Simulation summary

| crystal | space group | case | measured | theory | result |
|---|---|---|---|---|---|
| FeCo3Ni4Si4 | P63/mmc | - | - | DFT (r2SCAN) | density 7.46 g/cm³; energy above competing phases 135 meV/atom; cohesive energy 5.03 eV/atom; states at Fermi level 0.54 per eV per atom |
| orthorhombic GdIn3O6 | Pcca, no. 54 | - | - | DFT (r2SCAN) | net moment 0.00 μB/atom |
| CaCO3 | P63/mmc | - | CaCO3 (R-3c): cohesive energy = 5.916 eV per atom; CaCO3 (calcite, R-3c): density = 2.71 g/cm³ (at STP) | DFT (r2SCAN) | density 2.24 g/cm³; energy above competing phases 108 meV/atom; cohesive energy 5.97 eV/atom |
| luzonite (Cu3AsS4) | - | - | band gap = 1.2 eV | HSEsol | theoretical band gap 1.12 eV |
| ScSnF7 | Imma | - | - | hybrid DFT (HSE06) | theoretical least direct gap 7.63 eV |
| monoclinic Li5Fe3O8 | C2, no. 5 | - | - | r2SCAN+U | theoretical band gap 0.72 eV |
| SrGa2As2O7 | R32 | - | - | hybrid DFT (HSE06) | theoretical band gap 5.38 eV |
| Ge3SiO8 | Cmmm | - | - | HSEsol | theoretical band gap 4.74 eV |
| orthorhombic Ba2OSe | Pmmn, no. 59 | - | - | hybrid DFT (HSE06) | theoretical band gap 2.92 eV |
| tetragonal Sr3Y2P4 | I4/mmm, no. 139 | - | - | DFT (r2SCAN) | energy of formation -1.32 eV/atom |
| monoclinic Ni2Au2Se5 | P2_1/c, no. 14 | - | - | r2SCAN+rVV10 | energy of formation -0.21 eV/atom |
| hexagonal Cu2Ni4Se5 | P6_3/mmc, no. 194 | - | - | r2SCAN+rVV10 | density 7.17 g/cm³; cohesive energy 4.01 eV/atom |
| SrW4Ge | Pmma | - | - | DFT (r2SCAN) | volume 20.3 Å³/atom |
| trigonal AlHfVO6 | P312, no. 149 | - | - | DFT (r2SCAN) | theoretical least direct gap 1.67 eV |
| monoclinic In2GeSe2 | P2_1/m, no. 11 | - | - | r2SCAN+rVV10 | density 5.21 g/cm³; energy above competing phases 54 meV/atom; cohesive energy 3.42 eV/atom |
| tetragonal HoOBr (holmium oxybromide) | P4/nmm, no. 129 | - | - | DFT (r2SCAN) | electronic permittivity by r2SCAN 3.97 |
| NaSbO3 | Fd-3m | - | NaSbO3 (ilmenite, R-3): band gap = 3.6 eV | DFT (r2SCAN) | theoretical least direct gap 2.69 eV |
| orthorhombic Ag2Zn2O5 | Pna2_1, no. 33 | - | - | r2SCAN+rVV10 | volume 11.5 Å³/atom |
| tetragonal LuAg3Sb2 | P4/nmm, no. 129 | ISPIN = 1 | - | r2SCAN+rVV10 | volume 21.2 Å³/atom |
| orthorhombic MgTaO3 | Pbca, no. 61 | - | - | DFT (r2SCAN) | density 7.65 g/cm³; energy above competing phases 38 meV/atom; cohesive energy 6.59 eV/atom |
| LaWO3 | Pnma | - | - | hybrid DFT (HSE06) | theoretical band gap 1.77 eV |
| triclinic Cu8MnTa10F60 | P-1, no. 2 | - | - | r2SCAN+U | volume 24.1 Å³/atom |
| orthorhombic NaYV2O6 | Pmc2_1, no. 26 | - | - | DFT (r2SCAN) | energy of formation -2.92 eV/atom |
| bcc cobalt | - | - | Co (Im-3m): ordered moment = 1.7 μB (film, for Co); Co (bcc, Im-3m): saturation magnetisation = 0.901 T (1.1 nm film on GaAs(001)) | DFT (r2SCAN) | largest atomic moment 2.03 μB; magnetisation 2.04 T; size of the spin polarisation at Fermi level 72 %; lead of parallel spins over the best other order 324 meV per magnetic atom |